formula, symmetry, method, remark, result, observed
Pd1 Sb3 V3, "P63/mmc, hexagonal", r²SCAN+rVV10, -, magnetization M 0.0 μB/atom, -
Al11 Mn4(-111) slab, "P-1, triclinic", r²SCAN, -, surface energy σ 1.5 J/m^2, -
hexagonal GeO2, -, HSE, -, calculated bandgap 5.5 eV, "band gap = 6.6 eV (hexagonal, quartz type)"
Ba1 La1 Nb1 O5, "P-1, triclinic", r²SCAN, -, density 6.27 g/cm3; formation energy with respect to competing phases 27 meV per atom; crystal binding energy relative to isolated atoms 6.67 eV/atom, -
Mo3Co2C, P4132, r²SCAN, not an altermagnet, transport spin polarization for the optimal current direction 0.00 %; maximum altermagnetic spin splitting 0.00 eV; average altermagnetic spin splitting 0.000 eV, -
Rh1 Sc2 Si2, "C2/m, monoclinic", r²SCAN, -, formation energy per atom -1.0 eV/atom, -
C1 Ca1 N2, "Pnnm, orthorhombic", r²SCAN, -, mean atomic volume 14 Å³/atom, C1 Ca1 N2 (R-3m): volume = 14.54 Å³/atom (diffraction)
Ru3 Ta2, "C2/m, monoclinic", r²SCAN, -, bulk modulus K 280 GPa, -
Cd1 Cs2 K4 P2 Te1, "R-3m, rhombohedral", r²SCAN, -, mean atomic volume 44 Å³/atom, -
Ga1 In1 Se2, "Pm, monoclinic", HSE, -, calculated bandgap 1.4 eV, -
Co1 Si2 Y1(111) slab, "P21/m, monoclinic", r²SCAN, -, WF 4.0 eV, -
O4 Si1 Ta1, "C2, monoclinic", r²SCAN, the magnetic order is undecided, magnetization M 0.0 μB/atom, -
As1 Sb1 Zr1, "P4/mmm, tetragonal", r²SCAN+rVV10, -, calculated bandgap 0.0 eV, -
Cs1 Fe1 O4 Si1, "C2, monoclinic", HSE, -, calculated bandgap 4.0 eV, -
Ni4 Si3, "I-43d, cubic", r²SCAN, -, bulk modulus K 152 GPa, -
LaMnFeCrN4, P1, r²SCAN, -, site magnetic moment (max.) 3.41 μ_B; saturation magnetic polarisation Js 0.03 T; magnitude of the spin polarisation of the Fermi-level density of states 10 %; E(lowest non-FM order) − E(FM) -345 meV per magnetic atom, -
Ca1 Cu3 O4, "Cmmm, orthorhombic", r²SCAN+U+rVV10, -, mean atomic volume 12 Å³/atom, -
N1 Se4 Sr1 V3, "Cmc21, orthorhombic", r²SCAN, -, formation energy per atom -1.2 eV/atom, -
Mn7 O16 Si1, "Immm, orthorhombic", r²SCAN+U, -, modulus of rigidity 131 GPa; elastic modulus (E) 336 GPa, -
Ga3 Sb1 Se3, "R3m, rhombohedral", r²SCAN+rVV10, -, calculated bandgap 0.4 eV, -
F1 Ge1 Nb1 O3, "P21/c, monoclinic", HSE, -, mean atomic volume 14 Å³/atom, -
Bi1 Ga1 O3, "Pmc21, orthorhombic", r²SCAN, -, bulk modulus K 98 GPa, -
Ni2 O4 Sr1, "P21/m, monoclinic", r²SCAN+U, -, density 5.30 g/cm3; formation energy with respect to competing phases 78 meV per atom, -
Ba1 Ce1 N2, "P63/mmc, hexagonal", HSE, -, formation energy per atom -1.0 eV/atom, -
ferroelectric LiTaO3, R3c, derived from r²SCAN and from the RPA on formation and cohesion (on r²SCAN's orbitals), -, absolute difference between the RPA and DFT formation energies 0.05 eV/atom, -
HfVZn2, Pmn21, r²SCAN, -, formation energy per atom -0.2 eV/atom, -
Co3 Ni4 Pt1(112) slab, "P4/mmm, tetragonal", r²SCAN, -, WF 5.0 eV, -
Bi1 O4 Rh1, "I41md, tetragonal", r²SCAN, -, magnetization M 0.0 μB/atom, -
black dioptase (CuSiO3), R-3, r²SCAN+U+rVV10, -, mean atomic volume 15 Å³/atom, volume = 15.50 Å³/atom (diffraction)
Ag1 Al1 Ca1, "P-6m2, hexagonal", r²SCAN, -, mean atomic volume 23 Å³/atom, -
Ag1 Au2 Ga1, "Pmc21, orthorhombic", r²SCAN, -, formation energy per atom -0.1 eV/atom, -
La1 N3 Sc2, "P21/m, monoclinic", r²SCAN, -, formation energy per atom -1.9 eV/atom, -